Calculated properties

Calculations on half-Heusler ScPdSb (F-43m) with HSE yield a calculated lowest direct bandgap of 1.42 eV and a calculated electronic band gap E_g with SOC included of 0.39 eV. Experimentally, it has a band gap of 0.23 eV.

With HSE, we obtain for orthorhombic BaI2 (Pnma) a volume of 43.4 Å3/atom. As measured, BaI2 (Pnma) has a volume of 42.18 Å³/atom (diffraction).

With r²SCAN, we obtain for Th3Mn (#63) a shear elastic modulus of 20 GPa and an E of 53 GPa.

With r²SCAN, we obtain for a (10-17) slab of LiHoS2 (#166) an E_surf of 0.52 J/m^2.

With HSE06, as a correction to r2SCAN+rVV10, we obtain for a (001) slab of CuCrO4 (#11) a HSE06-calculated ionization energy (IE) of 9.52 eV and a hybrid-functional (HSE06) electron affinity at the most stable facet of 6.72 eV.

Calculations on Sr7In3O2 (Cmmm) with r²SCAN yield a shear elastic modulus of 27 GPa and an E of 67 GPa.

Calculations on Sc4TaC4I (#194) with r²SCAN yield a ΔE_f of -0.76 eV atom⁻¹.

With RPBE, we obtain for a (110) slab of Ta3W2Au4 (#139) (slab: large) an O adsorption energy (RPBE) of -2.11 eV.

Calculations on pyrochlore Gd2Ge2O7 with HSE yield a calculated bandgap energy of 4.70 eV.

With r2SCAN+U, we obtain for Ra2CeOsO6 (#225) a volume of 15.6 Å3/atom.

Calculations on orthorhombic perovskite NdCuO3 with r²SCAN yield a bulk modulus K of 168 GPa.

Calculations on CsGaSe2 (I-42d) with r²SCAN yield a volume of 32.5 Å3/atom.

Calculations on BaLaZnFeO5 (P4mm) with HSE yield a net magnetic moment μ of 0.00 Bohr magnetons per atom.

With r²SCAN, we obtain for a (110) slab of VW (#227) an electron work function of 4.88 eV.

Calculations on RbTe3 (#63) with r2SCAN+rVV10 yield a density ρ of 5.14 g/cm3, a formation energy ΔE_cp relative to the most competing phases of 109 meV per atom, a cohesive energy of 2.54 eV atom⁻¹ and a DOS at the Fermi level of 0.42 per eV per atom.

Calculations on Mg4Ta6Mo6InGeC9 (#8) with r²SCAN yield a net magnetic moment μ of 0.00 Bohr magnetons per atom.

Calculations on a (0001) slab of Pb6Zr15N10 (#164) with r²SCAN yield an electron work function of 4.62 eV.

With r²SCAN, we obtain for NpAl3 (#221) a net magnetic moment μ of 0.00 Bohr magnetons per atom.

With HSEsol, we obtain for TiWO4 (#14) a net magnetic moment μ of 0.00 Bohr magnetons per atom.

With r2SCAN+rVV10, we obtain for GaAsO4 (#62) a volume of 11.1 Å3/atom. As measured, GaAsO4 (P3121) has a volume of 13.61 Å³/atom (173 K, diffraction).

With r²SCAN, we obtain for Ta2Ru4SnGe (#141) a shear elastic modulus of 98 GPa and an E of 260 GPa.

Calculations on Nb6HgAl (#129) with r²SCAN yield a ΔE_f of -0.08 eV atom⁻¹.

Calculations on Na2Ga2ThSi3O12 (I41/acd) with r²SCAN yield a bulk modulus K of 159 GPa.

With r²SCAN, we obtain for Mn2Rh2Sb (#164) a volume of 17.4 Å3/atom.